Calculations on TlScS2 (P63/mmc) with HSE06 with spin-orbit coupling yield a computed energy band gap of 1.24 eV. Experiment gives it a band gap of 1.51 eV (optical).
With PBEsol, we obtain for cubic Laves phase YCo2 (compare: mixture) an electronic band gap from the PBE functional revised for solids (PBEsol) of 0.00 eV. Measurements on it find a band gap of 0 eV (a metal, no gap).